Computed values

According to DFT-HSE06, Ca2F2S (No. 164) (shear strain of +1.5% between the [0001] and [1-100] directions) (remark: without LO-TO splitting) has a highest optical phonon frequency at Γ of 331 cm^-1.
According to DFT-HSE06, ordered Mg0.25Cd0.25Zn0.5S (No. 111) (+2% equibiaxial strain in (001), other strain components zero) has a calculated E_gap of 2.97 eV.
At the DFT-PBEsol level, MgAgCl3 (R-3) shows a C33 of 49.68 GPa, a C44 of 3.08 GPa, a ν_VRH of 0.422, an aggregate compressional wave velocity VP of 3.824 km/s, a polycrystalline transverse sound velocity of 1.404 km/s and a ΘD (elastic) of 170.5 K.
According to DFT-HSE06, AlGa2Mn3 (No. 65) has an electronic density of states near the Fermi level (within about 0.2 eV) of 0.352 states/eV per atom, a spin polarisation of the electronic states near the Fermi level of -18.87 % and a max. atomic spin moment ms of 4.282 Bohr magnetons.
According to PBEsol on HSE06 bands + SOC, ScGaN2 (P3m1) (-4.5% uniaxial strain along [1-100]) has a directionally averaged electron mobility at 300 K of 857.9 cm²/Vs, an electron mobility along the stress direction at 300 K of 989.6 cm²/Vs, an average electron mobility perpendicular to the stress at 300 K of 792.1 cm²/Vs, a direction-averaged hole drift mobility at 300 K of 38.66 cm²/Vs, a μh along the stress axis at 300 K of 83.22 cm²/Vs and a mean hole mobility transverse to the applied stress at 300 K of 16.38 cm²/Vs.
Measurements on Al0.2Ga0.8Sb (alloy, F-43m) find a band gap of 0.94 eV (300 K, cast ingot, p-type 8.6e17 to 2.8e18 cm-3, optical). According to DFT-HSE06, Ga4AlSb5 (Imm2) (+4.5% shear strain between [001] and [010]) has a calculated lowest direct band-gap energy E_dir of 0.784 eV, a strain energy per atom of 7.937 meV/atom and a tangential stress of 1.947 GPa.
According to DFT-PBEsol, rock-salt GaTe (Fm-3m) has an electronic density of states near the Fermi level (within about 0.2 eV) of 0.388 states/eV per atom and an average Fermi velocity of 11.72 10⁵ m/s.
According to DFT-HSE06, BaO3Sb (No. 148) (-2.25% equibiaxial strain in (11-20), other strain components zero) has a lowest q = 0 optical phonon frequency ν_opt (minus sign if imaginary) of 46.96 cm^-1.
According to PET-OMat-S (machine-learned potential), AlMgSi2Y (No. 156) has a C44 of 49.99 GPa, a ν_VRH of 0.223, an aggregate compressional wave velocity VP of 6.308 km/s, a polycrystalline transverse sound velocity of 3.768 km/s and a ΘD (elastic) of 447.2 K.
At the AM05 level, Nb2Pt (I4/mcm) (at 12 GPa) shows a lowest q = 0 optical phonon frequency ν_opt (minus sign if imaginary) of 87.39 cm^-1.
According to r2SCAN+rVV10, Co2MgMn (No. 123) (-2.25% equibiaxial strain in (001), other strain components zero) has an electronic density of states near the Fermi level (within about 0.2 eV) of 0.745 states/eV per atom, an average Fermi velocity of 2.590 10⁵ m/s, a spin polarisation of the electronic states near the Fermi level of 10.36 %, a max. atomic spin moment ms of 2.438 Bohr magnetons, a strain energy per atom of 12.90 meV/atom and an average of the two in-plane principal stresses (tension taken as positive) of -7.977 GPa.
According to DFT-r2SCAN, CuSbTe2 (Pnma) has a lowest q = 0 optical phonon frequency ν_opt (minus sign if imaginary) of 21.39 cm^-1.
At the DFT-HSE06 level, O12TeY6 (No. 148) (remark: without LO-TO splitting) shows a highest optical phonon frequency at Γ of 723 cm^-1.
According to LAK, Al3As2N (No. 119) has a calculated lowest direct band-gap energy E_dir of 0.828 eV.
According to DFT-PBEsol, NiPdTi4 (No. 65) has an electronic density of states near the Fermi level (within about 0.2 eV) of 0.668 states/eV per atom, an isotropic shear modulus μ (Hill approximation) of 66.65 GPa, an isotropic Young's modulus in the Voigt–Reuss–Hill (VRH) scheme of 174.9 GPa, a ν_VRH of 0.312, an aggregate compressional wave velocity VP of 6.063 km/s and a polycrystalline transverse sound velocity of 3.170 km/s.
At the HISS level, Hf2S4Se2Ti (No. 164) shows a calculated lowest direct band-gap energy E_dir of 1.094 eV.
According to DFT-PBEsol, PSrZn (No. 12) (lattice parameters set to CaZnP values) (remark: without LO-TO splitting) has a highest optical phonon frequency at Γ of 318 cm^-1.
According to DFT-PBEsol, SrSeO4 (I41/a) (-0.75% biaxial strain in the (001) plane) (remark: without LO-TO splitting) has a highest optical phonon frequency at Γ of 850 cm^-1.
When NZr (Fm-3m) is measured, the volume is 11.99 Å³/atom (diffraction). At the r2SCAN-L level, NZr (No. 189) shows an atomic volume of 13.2 Å³/atom.
At the DFT-r2SCAN level, FeB2 (R-3m) shows a lowest q = 0 optical phonon frequency ν_opt (minus sign if imaginary) of 245.9 cm^-1.
According to DFT-r2SCAN, Cu2S2Se2SiZn (No. 42) has a reciprocal of the direction-averaged inverse hole effective mass of 0.464 m_0.
When InP (F-43m) is measured, the band gap is 1.35 eV (sphalerite, at Γ). At the DFT-PBEsol level, zinc-blende InP (F-43m) shows a calculated lowest direct band-gap energy E_dir of 0.566 eV.
According to DFT-PBEsol, Cs2Rb2OIBr (I4mm) has a polycrystalline transverse sound velocity of 1.128 km/s and a ΘD (elastic) of 109.9 K.
At the MGGAC level, Cu2Ni5Pd (No. 139) shows an electronic density of states near the Fermi level (within about 0.2 eV) of 0.776 states/eV per atom, a spin polarisation of the electronic states near the Fermi level of -63.52 % and a max. atomic spin moment ms of 0.781 Bohr magnetons.